When orthorhombic Al5As8In3 in Amm2 is calculated with PET-OMAD-S (machine-learned potential), the volume is 24.7 Å³/atom.
We ran PBEsol on a (11-20) slab of rhombohedral CdSe5Zn4 in R3m (slab thickness = 4.0 Å) and found that its electron affinity is 3.54 eV.
We ran MACE-MPA-0+D3(BJ) (machine-learned potential) on neutral antisite antimony on the selenium sublattice (Sb_Se) (6-fold site) in rhombohedral Sb2Se2Te in R3m (referenced to the elemental phases, 35 atoms per supercell, biaxial ε∥ = +3% in (0001)) and found that its formation energy is 1.02 eV.
When tetragonal InN3ScY in I4mm is calculated with r2SCAN+rVV10, the formation energy is -1.39 eV/atom.
We ran PBE on a (10-11) slab of rhombohedral P3Sn4 in R-3m (slab thickness = 10.4 Å) and found that its mean distance to the nearest neighbour is 2.665 Å, its distance between the film's outermost nuclei is 9.640 Å and its shortest distance between two atoms is 2.612 Å.
We ran rigid-ion Morse (force field) on α-cristobalite SiO2 in P41212 and found that its volume is 13.3 Å³/atom. In experiments on it, the volume is 14.27 Å³/atom (diffraction).
We ran LDA on tetragonal OSZn2 in P-4m2 and found that its volume is 14.8 Å³/atom.
When scandium on the hafnium site (Sc_Hf) in monoclinic HfS3 in P21/m ((001)-oriented, in-plane biaxial strain of +1.5%, 1 of 8 sites doped) is calculated with PBE+D3(BJ) (remark: doubtful), the net spin moment of the cell is 0.312 μB and the largest spin moment on one atom is 0.025 μB.
We ran PBEsol on a neutral vacant tellurium site (Va_Te) in orthorhombic PdPtSTe in Pmm2 (cell size N_atoms = 32) and found that its density of states within about 0.4 eV of the Fermi level is 0.313 states/eV per atom.
We ran LDA on a neutral Hf vacancy (next to 5 S and 1 Se) in a sheet of Hf2S3Se (36-atom cell) and found that its ionization energy is 6.53 eV.
We ran LDA on a (110) slab of tetragonal Al2IrRh in P4/mmm (slab thickness = 8.4 Å) and found that its work function is 5.23 eV.
We ran PBEsol on chlorine on the oxygen site (Cl_O) (site 1 of 8) in monoclinic O8Ti3Zr in Cm (1-in-24 replacement) (remark: doubtful) and found that its net spin moment of the cell is 0.329 μB and its largest spin moment on one atom is 0.064 μB.